First-principles data

| formula | symmetry | functional | mass per unit volume [g/cc] | average distance from each atom to its closest neighbor [angstrom] | lattice parameter a [angstrom] | average of the 8 shortest interatomic distances from the Pb site [angstrom] | measured |
|---|---|---|---|---|---|---|---|
| lead fluoride | Fm-3m | GGA-PBE | 7.560 | 2.596 | 5.995 | 2.596 | density 7.75 g/cm³ (cubic), a = 5.94 Å |